Computed values

| Crystal | Symmetry | Theory | Average volume per atom [Å3/atom] | experiment |
|---|---|---|---|---|
| GeSiO4 | C2221 | SevenNet-l3i5 (machine-learned potential) | 15.4 | - |
| HgAl2Se4 | C2 | PET-OMAD-S (machine-learned potential) | 25.3 | HgAl2Se4 (I-4): volume 24.99 Å³/atom (diffraction) |
| CsRbF2 | No. 166 | PET-OMAD-S (machine-learned potential) | 24.2 | - |
| ScGaN2 | R-3m | r²SCAN | 10.4 | - |
| Cu2SnS3 | Cc | GGA-PBE | 20.7 | volume 20.11 Å³/atom (diffraction) |
| Li4TeSeO8 | No. 38 | GGA-PBEsol | 11.4 | - |
| InGaAl2Sb4 | No. 8 | GGA-PBEsol | 30.4 | - |
| Pb3Sn2S2Te3 | No. 5 | LDA | 28.5 | - |
| K4NaCl5 | No. 12 | LDA | 26.6 | - |
| HfZrBr8 | No. 3 | r²SCAN+D3(BJ) | 32.3 | - |
| LaCuO3 | No. 167 | MACE-MPA-0 (machine-learned potential) | 11.8 | volume 11.54 Å³/atom (diffraction) |
| SiGe | No. 53 | GGA-PBE | 22.1 | - |